DFT (PBEsol) predicts that FeS5Ti2 in Cmcm has a calculated density of 3.42 g/cm^3 and a D(EF) of 0.46 per eV per atom.
r²SCAN+rVV10 predicts that SiC2F5 in C2/m has an enthalpy of formation of -2.40 eV atom⁻¹.
DFT (r2SCAN) predicts that RbSrTe4 in P4/nbm has a calculated density of 4.87 g/cm^3, a decomposition energy (negative if stable) of 43 meV per atom, a cohesive energy (E_coh) of 2.95 eV atom⁻¹ and a D(EF) of 0.22 per eV per atom.
DFT (r2SCAN) gives Y2Cu2O5 in Pnn2 an enthalpy of formation of -2.46 eV atom⁻¹. Experimentally, Y2Cu2O5 (Pna21) has a formation enthalpy of -2210 kJ/mol (powder, 298.15 K).
HSEsol predicts that Br6IrLiRb2 in P-3m1 has a mean atomic volume of 29.6 Å^3/atom.
DFT (r2SCAN) predicts that AgBaSi in P63/mmc has a total magnetic moment per atom of 0.00 μB per atom.
DFT (PBE) gives CaGa2Al2As4 in P-3m1 a calculated density of 4.17 g/cm^3, a decomposition energy (negative if stable) of 23 meV per atom and a cohesive energy (E_coh) of 3.43 eV atom⁻¹.
r²SCAN+rVV10 gives Br5Hg3I in Cc a G-modulus of 6 GPa and a Young's modulus of 16 GPa.
r²SCAN+D4 gives GeH4 in I-43m a mean atomic volume of 14.7 Å^3/atom.
DFT (PBE) predicts that CoRh9 in C2/m has a total magnetic moment per atom of 0.00 μB per atom.
DFT (PBE) predicts that VCl3 in R-3 has a total magnetic moment per atom of 0.50 μB per atom.
hybrid DFT (HSE06) gives AgFe2KTe4 in P2 a calculated energy gap of 0.55 eV.
hybrid DFT (HSE06) predicts that NaAu3Hf3O8 in R-3m has a calculated energy gap of 3.39 eV.
DFT (PBE) gives Al2EuLaO6 in R32 a mean atomic volume of 10.9 Å^3/atom.
DD-r²SCANH with spin-orbit coupling gives LuAP (LuAlO3) in P63/mmc a calculated energy gap of 6.72 eV.
DFT (r2SCAN) predicts that AgF6SbSe2 in C2/c has a total magnetic moment per atom of 0.00 μB per atom.
DD-r²SCANH with spin-orbit coupling predicts that Pt3BrCl5 in C2 has a DD-r2SCANH minimum direct gap minus fundamental gap of 0.13 eV.
hybrid DFT (HSE06) gives BaF5KMg in P4/nmm a calculated minimum direct band gap of 8.33 eV.
DFT (r2SCAN) gives AsAuCsIr in P4/nmm an enthalpy of formation of -0.43 eV atom⁻¹.
DFT (r2SCAN) gives Be15Co8Hf6 in Fm-3m (remark: the magnetic order is undecided) a total magnetic moment per atom of 0.00 μB per atom.
PBEsol+DMFT at 600 K with a fixed double counting predicts that CoO4Pt in P2/m (double counting: fixed, kelvin: 600) has a smaller of the magnetic-ion shares of the valence and conduction band edge states in DMFT, taken as 0 when no gap exists or a wide band sets it of 0.0 %.
DFT (PBE) gives MnHf2O5 in Cmcm an enthalpy of formation of -2.90 eV atom⁻¹.
DFT (r2SCAN) predicts that AlCGdLu2 in P4/mmm has a mean atomic volume of 22.1 Å^3/atom.
r²SCAN+U predicts that CoPdCl6 in R-3 has a total magnetic moment per atom of 0.00 μB per atom.
DFT (r2SCAN) predicts that Mg2RhH5 in P4/nmm has a calculated energy gap of 0.73 eV.
r²SCAN+D3 predicts that EuS3 in P-421m has an enthalpy of formation of -1.21 eV atom⁻¹.
PBEsol+U+V predicts that TiCl2F in Immm (element: Ti) has an average linear-response Hubbard U of 4.77 eV, a metal–ligand Hubbard ⟨V⟩ (LR) of 0.64 eV and a fraction of d character at the top of the valence band in PBEsol+U+V of 57 %.
r²SCAN+U gives La2MgMoO6 in P-1 a total magnetic moment per atom of 0.00 μB per atom.
DFT (PBE) gives Cs2TiS3 in Cmcm a calculated density of 3.53 g/cm^3 and a cohesive energy (E_coh) of 4.06 eV atom⁻¹.
r²SCAN+U predicts that Cr2ClF5 in C2 has a mean atomic volume of 13.4 Å^3/atom.
DFT (r2SCAN) predicts that zinc cyanide (Zn(CN)2) in P-43m has an enthalpy of formation of 0.17 eV atom⁻¹. In experiments on Zn(CN)2 (phase not stated), the formation enthalpy is 0.199 eV/atom (single crystal, 298.15 K).
DFT (PBE) predicts that IrLaSi in P213 has a mean atomic volume of 22.1 Å^3/atom. In the lab, it shows a volume of 21.47 Å³/atom (diffraction).